Calculated properties

Crystal & Symmetry & System & observed & Theory & Remark & Result \\
\hline
Au$_4$Ag$_4$SeS$_3$ & Cm & - & - & PET-OMat-S+D3(BJ) (machine-learned potential) & - & enthalpy of formation 0.0 eV per atom \\
Ag$_2$AuY$_3$ & P$\bar{3}$m1 & - & - & LDA & - & theoretical bandgap 0.0 eV \\
In2Ga3N5 & I-4m2 & - & - & PET-MAD-S 1.6+D3(BJ) (machine-learned potential) & - & Hill-averaged shear modulus G$_H$ 82.52 GPa; Hill Young's modulus E$_H$ 213.1 GPa; single-crystal elastic constant C11 310.2 GPa; single-crystal elastic constant C12 59.72 GPa; single-crystal elastic constant C13 138.4 GPa; single-crystal elastic constant C33 239.2 GPa \\
ordered CdS$_{0.25}$Te$_{0.75}$ & P3m1 & - & - & PBEsol & - & enthalpy of formation -0.4 eV per atom \\
Cs4Li4PoTe3 & I4mm & - & - & r2SCAN & - & mean atomic volume 36 Å3/atom \\
SiSe2F5 & C2/m & - & - & LDA & - & density of states within about 0.4 eV of the Fermi energy 0.151 states/eV per atom \\
AsNbO$_4$ & I4$_1$/a & - & - & PBEsol & - & theoretical smallest valence-to-conduction band gap at the same k-point 2.036 eV \\
NbTa$_3$C$_2$N$_2$ & Pmm2 & - & - & LAK & - & density of states within about 0.2 eV of the Fermi energy 0.489 states/eV per atom \\
Mg4LaSi3 & P4/mmm & - & - & r2SCAN & - & enthalpy of formation -0.4 eV per atom \\
D019 GaFe$_3$ & - & -1.6% biaxial strain in the (10-10) plane & - & r2SCAN & without LO-TO splitting & highest Γ-point phonon frequency 318 cm⁻¹ \\
ZrSiO4 & I41/amd & +1.5% biaxial strain in the (110) plane & unstrained ZrSiO4 (I41/amd): volume 10.93 Å³/atom (diffraction) & SevenNet-l3i5 (machine-learned potential) & - & mean atomic volume 11 Å3/atom \\
Zn$_5$Au & P$\bar{6}$2m & -1% biaxial strain in the (0001) plane & - & HSE06 & - & mean atomic volume 15 Å3/atom \\
Ti2WAl & P4/mmm & - & - & r2SCAN & - & 300 K lattice-scattering resistivity in the basal plane 21.83 μΩ·cm; c-axis ρ$_e$-ph at 300 K 36.20 μΩ·cm; λ 0.394; electron mean free path λ (300 K) 5.739 nm \\
Sn$_4$RuP$_4$ & P1 & - & - & MACE-MPA-0 (machine-learned potential) & without LO-TO splitting & highest Γ-point phonon frequency 336 cm⁻¹ \\
NbAuAl & P63/mmc & - & - & HSE06 & - & K$_0$ 172 GPa \\
Al2SnGeSe3S & Cm & - & - & PBEsol & - & density of states within about 0.4 eV of the Fermi energy 0.269 states/eV per atom; highest Γ-point phonon frequency of the simulation cell 443.3 cm⁻¹ \\